compound; space group; system; method; remark; result; experimental value
CdGeS₂; P4/mmm; lattice fixed to that of MgGeS₂; DFT (r2SCAN); -; K_0 103 GPa; -
K5AuP2; R-3m; -; DFT (r2SCAN); -; "isotropic shear modulus μ (Hill approximation) 9.49 GPa; VRH-averaged elastic modulus E 25.01 GPa; second-order elastic constant C11 40.68 GPa; second-order elastic constant C12 19.25 GPa; second-order elastic constant C13 6.95 GPa"; -
Mg2MnCl6; C2/m; spins alternating (001) planes; DFT (LDA); -; total magnetic moment per atom 0.00 μB/atom; -
Na₂HgSnS₂Te₂; Fmm2; -; hybrid DFT (HSE06); -; longest center-to-vertex distance in the Na coordination polyhedron 2.733 angstrom; -
PtCo₃Ga₄; R3; spins antiparallel between neighbouring (0001) planes; DFT (r2SCAN); -; "ρ_calc 10.24 g/cm³; mean nearest-neighbour distance 2.422 angstrom"; -
GeTiO3; I4/m; -; DFT (r2SCAN); -; electron effective mass 0.89 mₑ; -
B2PAs; Cm; -; PBEsol0; -; calculated VBM–CBM gap 2.34 eV; -
Pd₂SnS₆; C2/m; lattice fixed to that of Pd₂GeS₆; rev-vdW-DF2; -; electron effective mass 0.67 mₑ; -
ordered Ge₀.₉Sn₀.₁; I4̄; biaxial ε_∥ = +1.6%, (001) plane; GFN1-xTB (tight binding); -; mean atomic volume 25.3 Å^3/atom; -
platinum diselenide; R3̄m; -; r2SCAN+D3(BJ); -; formation energy per atom -0.43 eV per atom; -
V₂MoSi; Ama2; -; SevenNet-0 (machine-learned potential); -; K_0 214 GPa; -
CoPtNi₆Si₈; Pm; -3% biaxial (001) strain at constant perpendicular cell length; DFT (LDA); -; average DOS within approximately ±0.4 eV of the Fermi level 0.261 states/eV per atom; -
MnNbSe₃; P2₁/m; -; HISS; -; largest local magnetic moment (spin contribution) 4.204 μB; -
Mn₃Sn; Pm3̄m; -; DFT (r2SCAN); not the ground state; mean atomic volume 16.7 Å^3/atom; Mn3Sn (P63/mmc): volume = 15.77 Å³/atom (diffraction)
Li₄NI; P4/nmm; -; rev-vdW-DF2; -; electron effective mass 0.26 mₑ; -
SbNS₂F₆; C2/m; under 2 GPa; HSE06+D3; -; "unit cell dimension a 9.458 angstrom; c-axis length 5.204 angstrom; ρ_calc 3.323 g/cm³; mean nearest-neighbour distance 1.767 angstrom; relative change in volume ΔV/V_0 -11.10 %"; SbNS2F6 (C2/m): a = 9.74, b = 6.644, c = 5.334 Å (single crystal, 183.2 K, single-crystal X-ray diffraction, on the paper's own axes)